Simulation summary

ordered SrCd₀.₅Zn₀.₅OTe (P3m1)
functional: HSE06 hybrid DFT
density ρ: 5.359 g cm⁻³
mean nearest-neighbor separation: 2.314 Å
lattice parameter a: 4.228 Å
cell length c: 12.82 Å
average distance from the Te site to its 3 nearest neighbors: 2.730 Å

KNaCu2TeSe (P-3m1)
functional: HSE06 hybrid DFT
theoretical lowest direct bandgap: 0.865 eV

Ge3Bi4 (P-43m), at 2 GPa
functional: r2SCAN meta-GGA
mean atomic volume: 31 A^3/atom

Ti-Au compound Ti₃Au₅ (P4/mmm), +1.5% shear strain between [001] and [100]
functional: DFT (PBEsol)
shear stress τ: 1.104 GPa

HfTi₂C₂ (hafnium titanium carbide) (P3m1)
functional: DFT (PBEsol)
E_f: -0.7 eV atom⁻¹

SnCdSSe (Pmmn), on the lattice of SnGeSSe
functional: DFT (PBEsol)
mean nearest-neighbor separation: 2.749 Å
average distance from the Cd site to its 6 nearest neighbors: 2.772 Å

InNbO4 (P2/c)
functional: r2SCAN meta-GGA
theoretical bandgap: 3.8 eV

inverse Heusler Fe₂CoGe, -1% uniaxial strain along [001]
functional: r2SCAN meta-GGA
DOS near E_F (about ±0.2 eV): 0.662 states/eV per atom
mean Fermi velocity ⟨v_F⟩: 3.670 10⁵ m/s
spin polarisation near the Fermi level: -37.79 %
largest local spin magnetic moment μ_spin: 2.813 μB
axial stress under uniaxial loading (tensile positive): -0.778 GPa

Ba4CaO5 (I4/m)
functional: DFT (PBEsol)
remark: doubtful
conduction-band effective mass: 0.54 m_e

Ba-La-Ir compound BaLa₂Ir (R-3m), -0.5% biaxial strain in the (0001) plane
functional: DFT (PBEsol)
remark: doubtful
mean Fermi velocity ⟨v_F⟩: 2.976 10⁵ m/s

Cs₃SbO₄ (Imm2)
functional: LAK
mean atomic volume: 26 A^3/atom

rutile VO2 (P42/mnm), -1.2% uniaxial strain along [110]
functional: SevenNet-l3i5 (machine-learned potential)
remark: doubtful: it relaxed to a cell whose proportions differ from the given one's by over 8%
mean atomic volume: 10 A^3/atom
measured: unstrained VO2 (P42/mnm): volume = 9.77 Å³/atom (diffraction)

Ba2Pt (R-3m)
functional: SevenNet-l3i5 (machine-learned potential)
mean atomic volume: 49 A^3/atom

Cd₂ZnS₂Se (P3m1), at 3 GPa
functional: r2SCAN meta-GGA
harmonic mean of the directional hole effective masses: 0.369 m_e

SnGe₂C₃Si₂ (P1), -2.4% biaxial strain in the (001) plane
functional: N12
strain energy: 13.76 meV/atom
⟨σ_∥⟩ (tension positive): -6.675 GPa

V-Mo-Ir compound V₄MoIr₅ (P4/mmm)
functional: DFT (PBEsol)
E_f: -0.5 eV atom⁻¹